compound	space group	system	lab value	method	computed E<sub>g</sub> [eV]
Mg<sub>2</sub>LaTaO<sub>6</sub>	R-3	at 7.5 GPa	-	DD-RSH-CAM	7.2
FrCs3H4O4	P1	P1 order with 40% unlike pairs	-	DFT-PBEsol	3.7
MgBAsO<sub>5</sub>	P3<sub>1</sub>21	-	-	SCAN+rVV10	3.3
ZrTiSi<sub>2</sub>	Pmm2	-	-	DFT (LDA)	0.0
Sn<sub>2</sub>SSe<sub>3</sub>	Cm	Cm order with 46% unlike pairs	-	r2SCAN0	3.3
Sr3AsClBr2	P4/mmm	-	-	DFT-HSE06	2.3
NbW	Cmmm	-	-	DFT-HSE06	0.0
TaNbW2	Pmmm	+3% biaxial strain in the (001) plane, other dimensions held	-	rSCAN	0.0
CuPt-ordered Ga<sub>2</sub>PAs	-	at 1 GPa	GaP0.5As0.5 (alloy, F-43m) at ambient pressure: band gap 2.05 eV	GLLB-SC	1.9
P	Pa-3	at 3 GPa	P (black phosphorus (orthorhombic), Cmce) at ambient pressure: band gap 0.33 eV (4.4 K, scanning tunneling spectroscopy)	rev-vdW-DF2	0.0
In<sub>4</sub>Al<sub>3</sub>Sb<sub>7</sub>	R3m	R3m order with 29% unlike pairs	-	DFT-HSE06	0.9
C4F6	R-3m	at 1.5 GPa	-	HSE06+D3	7.6
CaMn<sub>2</sub>O<sub>5</sub>	Pmmn	+3% uniaxial strain along [001], other dimensions held	-	DFT-HSE06	1.9
KNbO3	Pm-3m	-	-	HISS	3.5
Mn<sub>4</sub>Pt<sub>2</sub>Pd<sub>2</sub>CoNi<sub>3</sub>	I4mm	-	-	r2SCAN-L	0.0
Li2HgGeS2Se2	Fmm2	+2% biaxial strain in the (001) plane, other dimensions held	-	DFT-HSE06	2.0
SrLa<sub>2</sub>NbO<sub>6</sub>	R-3	-	-	DFT-PBEsol	0.0
Ga<sub>5</sub>AsSb<sub>4</sub>	I-4	-	GaAs0.2Sb0.8 (alloy, F-43m): band gap 0.68 eV (polycrystal, 300 K, optical)	GW (G0W0@r2SCAN)	1.0
PtSiS	Pca21	-	-	DFT-HSE06	1.9
AlB<sub>2</sub>N<sub>2</sub>P	P3m1	-	-	EV93	0.4
K<sub>2</sub>Li<sub>4</sub>SbAs	Pmm2	+2.25% biaxial strain in the (001) plane, other dimensions held	-	DFT-PBEsol	0.7
C<sub>5</sub>H<sub>6</sub>N<sub>2</sub>O<sub>5</sub>	P-1	at 4 GPa	-	HSE06+D3	3.5
Tl<sub>4</sub>C<sub>2</sub>Te<sub>5</sub>Se	C2	-	-	DFT (LDA)	0.7
iodide of Millon's base (Hg<sub>2</sub>NI)	-	-	-	DFT-r2SCAN	0.8
Ga4SnSb2Te	Fmm2	Fmm2 order	-	DFT (LDA)	0.0
C<sub>19</sub>Cr<sub>2</sub>Fe<sub>3</sub>O<sub>19</sub>Sb<sub>2</sub>	P-1	-2% uniaxial strain along [010]	-	DFT-HSE06	2.8
HfMgTi<sub>2</sub>As<sub>2</sub>	I4mm	-	-	PBEsol+DMFT	0.0
Al<sub>5</sub>P<sub>2</sub>As<sub>3</sub>	I-4m2	at 2 GPa	-	DFT-r2SCAN	1.7
CaAg2SnSe4	I-42m	-	-	GW (G0W0@r2SCAN)	1.6
AlBN<sub>2</sub>	P-4m2	+3% biaxial strain in the (110) plane	-	HSE06@PBE	3.7
Ga3AlPSb3	R3m	+1% biaxial strain in the (0001) plane, other dimensions held	-	DFT-HSE06	0.0
CoNi<sub>2</sub>Zn	P4mm	-	-	DFT-HSE06	0.0